ordered In$_{0.5}$Al$_{0.5}$P$_{0.5}$As$_{0.5}$ in No. 25, -2% uniaxial strain along [100]; DFT (PBEsol); average volume per atom 23.8 Å³/atom
Cd2AsPTe6 in Cm, +1.5% uniaxial strain along [010], other dimensions held; PBE+D3(BJ); mean nearest-neighbour (NN) spacing 2.597 Å; minimum distance from Te to its nearest neighbors 2.454 Å; d$_{max}$ from Te to its first coordination shell 2.584 Å
ordered In$_{0.5}$Ga$_{0.5}$P$_{0.5}$As$_{0.5}$ in No. 160, +0.75% uniaxial strain along [0001]; GFN1-xTB (tight binding); energy difference ΔE with respect to the unstrained lattice 0.412 meV atom⁻¹; uniaxial tensile stress (negative in compression) 0.717 GPa
ZrTiGe2Si2 in P2, -1% biaxial strain in the (001) plane; DFT-LDA; D(E) averaged from about 0.4 eV below to about 0.4 eV above E$_F$ 0.370 states/eV per atom
intermetallic CoCu$_3$Al$_5$ in No. 10; DFT (PBE); magnetic moment 0.06 μB per atom
gallium aluminum arsenide (Ga$_2$AlAs$_3$) in No. 9; PET-OMat-S (machine-learned potential); bulk modulus B 62 GPa
MgSnSi2O7 in C2; DFT (PBE) (remark: doubtful); orientationally averaged effective hole mass (harmonic average) 2.381 m_e
intermetallic LaCu$_2$ in No. 191; DFT (PBEsol) (remark: without LO-TO splitting); highest Γ-point phonon frequency 192 cm-1
HfSnSi$_2$O$_8$ in No. 65; DFT (PBEsol); density 6.641 g cm⁻³; mean nearest-neighbour (NN) spacing 1.842 Å
platinum palladium silicide (PtPdSi$_2$) in No. 26; DFT (PBEsol) (remark: doubtful: it includes the strain energy of another functional's geometry); E$_{form}$ -0.66 eV per atom
hafnium tin oxide (HfSnO$_4$) in No. 6; DFT-LDA; total energy minus that of the P21/m configuration in which 40% of pairs are unlike 5.862 meV atom⁻¹
B2AsSb in P3m1; DFT (PBEsol); E$_{form}$ 0.25 eV per atom
Mo2S3Te in P3m1; rev-vdW-DF2; E$_{form}$ -0.79 eV per atom
neodymium nickel oxide (Nd$_2$NiO$_4$) in No. 69, at 10 GPa; DFT (PBEsol); D(E) averaged from about 0.4 eV below to about 0.4 eV above E$_F$ 1.442 states/eV per atom; maximum local spin moment 2.892 μB [observed: Nd2NiO4 (P42/ncm): ordered moment 3.2 μB (for Nd, at 1.5 K, by neutron diffraction, on a polycrystal)]
cupric oxide in No. 131, +3% biaxial strain in the (100) plane; DFT (PBEsol); average volume per atom 11.1 Å³/atom [observed: unstrained CuO (C2/c): volume 10.13 Å³/atom (diffraction)]
lithium zinc titanium hydride (Li$_2$ZnTiH$_8$) in No. 2, +3% uniaxial strain along [001]; mBJ; calculated E$_g$ 2.06 eV
tantalum molybdenum arsenide (TaMo$_3$As$_4$) in No. 42; SevenNet-l3i5 (machine-learned potential); average volume per atom 16.7 Å³/atom
ZnSnN2 in R-3m, on the lattice of ZnGeN2; HSE06@PBE; calculated E$_g$^dir 2.874 eV
brookite (titanium dioxide), -4.5% biaxial strain in the (001) plane; HSEsol; calculated E$_g$ 3.69 eV [observed: unstrained TiO2 (brookite, Pbca): band gap 3.2 eV]
manganese telluride in No. 194, at 4 GPa; DFT (PBEsol); relative volume change -9.918 %
beta′-CuZn; vdW-DF-cx; average volume per atom 12.3 Å³/atom [observed: volume 12.77 Å³/atom (diffraction)]
niobium in No. 229, at 6 GPa; GFN1-xTB (tight binding); average volume per atom 18.2 Å³/atom [observed: Nb (Im-3m) at ambient pressure: volume 18.07 Å³/atom (diffraction)]
fluorite-type nickel disilicide, +2.4% uniaxial strain along [001]; DFT (PBEsol); average volume per atom 13.1 Å³/atom [observed: unstrained NiSi2 (Fm-3m): volume 13.17 Å³/atom (diffraction)]
VGe2Sb in R3m; r2SCAN+rVV10 (remark: doubtful: it includes the strain energy of another functional's geometry); E$_{form}$ 0.23 eV per atom